Calculated properties

Nb3Au (Pm-3n) | r2SCAN | atomic volume 17.7 A^3/atom; vs measured: volume = 17.66 Å³/atom (diffraction)
GaAl6As7 (R3m) | PET-MAD-S 1.6 (machine-learned potential) | ΔEf -0.59 eV per atom
CrTi2TaC4 (Cmmm), -1% uniaxial strain along [001] | MACE-MPA-0 (machine-learned potential) | atomic volume 9.8 A^3/atom
InGaP2 (P3m1), at 6 GPa | LDA | calculated band gap 0.93 eV; vs measured: Ga0.5In0.5P (alloy, F-43m) at ambient pressure: band gap = 1.9 eV (298 K, direct, random alloy (disordered Ga/In))
Li2Ti3VO8 (P63mc) | PBE+U | atomic volume 10.7 A^3/atom
PbSnSb2 (P-6m2) | LDA | calculated band gap 0.00 eV
GaB5N3As3 (Cm) | PET-OMAD-S (machine-learned potential) (remark: without LO-TO splitting) | top zone-centre optical mode 906 1/cm
indium(II) telluride (C2/m), (001)-plane biaxial strain: -3% | PBE+D3(BJ) | atomic volume 30.7 A^3/atom; vs measured: unstrained InTe (Fm-3m): volume = 29.22 Å³/atom (diffraction)
Sn2Ge5Si (P3m1) | PBE | atomic volume 26.6 A^3/atom
cubic barium titanium oxide (Pm-3m), (111) biaxial strain, ε∥ = +2.4%, ε⊥ = 0 | PBE | avg. NN distance rNN 2.212 Å | minimum distance from Ba to its nearest neighbors 2.872 Å | longest Ba bond length in the first coordination shell 2.918 Å
HfSi3O8 (R3m) | LDA | ΔEf -3.18 eV per atom
InGaNAs (P3m1) | SevenNet-l3i5 (machine-learned potential) (remark: without LO-TO splitting) | top zone-centre optical mode 399 1/cm
ordered Mg0.5Cd0.5Te (P-4m2) | r2SCAN (remark: doubtful: it includes the strain energy of another functional's geometry) | ΔEf -0.81 eV per atom
SnReS2Se2 (P3m1), (0001) biaxial strain, ε∥ = -3%, ε⊥ = 0 | r²SCAN+D3(BJ) | avg. NN distance rNN 2.522 Å | minimum distance from S to its nearest neighbors 2.393 Å | longest S bond length in the first coordination shell 2.538 Å
niobium disulphide (R3m), 8 GPa | PBE+D3(BJ) | density 5.245 g/cm³ | avg. NN distance rNN 2.432 Å | minimum Nb–neighbor distance d_min 2.428 Å; vs measured: NbS2 (rhombohedral, R3m) at ambient pressure: density = 4.4 g/cm³ (298 K)
MgGeSn4O6 (P4mm), 1.5 GPa | rev-vdW-DF2 | hole eff. mass (directional harmonic avg.) 1.577 m0
CsPbI2Br perovskite (P4/mmm) | PBEsol | atomic volume 46.2 A^3/atom; vs measured: CsPbI2Br (P21/m): volume = 48.16 Å³/atom (295 K, diffraction)
Ge3Si5 (Cm), +1.5% uniaxial strain along [100], other dimensions held | Tersoff (force field) | elastic strain energy 2.552 meV per atom | applied uniaxial stress (σ > 0 for tension) 2.581 GPa
molybdenum(IV) telluride, 2D sheet, ε_biax = -1% in plane | HSE06 | EA 3.50 eV
SnW2S5Se, 2D sheet | PBE | avg. NN distance rNN 2.456 Å | geometric thickness (center to center of the outermost atoms) 3.310 Å | length of lattice vector a 3.301 Å | cell length b 18.36 Å | average distance from the Sn site to its 6 nearest neighbors 2.718 Å
indium orthoniobate (P-4m2) | AM05 | calculated lowest direct bandgap 2.327 eV
MgZnO2 (R-3m), +2.4% biaxial strain in the (0001) plane | PBEsol | calculated lowest direct bandgap 2.712 eV; vs measured: MgZnO2 (alloy, P63mc): band gap = 4.5 eV (film)
ordered SrZr0.5Hf0.5O3 (P4/mmm) | PBEsol | atomic volume 13.9 A^3/atom
ordered Sn0.5Ge0.5O (P4/nmm), (001) biaxial strain, ε∥ = +1.6%, ε⊥ = 0 | LDA (VWN) | calculated lowest direct bandgap 1.839 eV
Cu2BiSbS4 (P21/m), +2.4% strain applied along the [010] axis | PET-OMat-S+D3(BJ) (machine-learned potential) | atomic volume 20.8 A^3/atom
cubic perovskite monostrontium ruthenate, 7.5 GPa | PBEsol | atomic volume 11.5 A^3/atom; vs measured: SrRuO3 (Pnma) at ambient pressure: volume = 12.08 Å³/atom (diffraction)
Hf2VN3 (P-3m1) | LAK | DOS within ~0.4 eV of EF 0.438 states/eV per atom
In2AsSb (P-4m2) | PBE+D4 (remark: without LO-TO splitting) | top zone-centre optical mode 200 1/cm
PbHgSTe (R3m) | PBE | atomic volume 36.2 A^3/atom
CdZnS2 (P3m1), +1% biaxial strain in the (0001) plane | LDA | hole eff. mass (directional harmonic avg.) 0.385 m0 | elastic strain energy 1.437 meV per atom | ⟨σ∥⟩ (tension positive) 1.220 GPa
Cd5ZnO6 (P-3m1) | HSE06 | calculated lowest direct bandgap 1.060 eV
Ti3MoS8 (P-6m2) | LDA (remark: doubtful) | DOS within ~0.4 eV of EF 0.294 states/eV per atom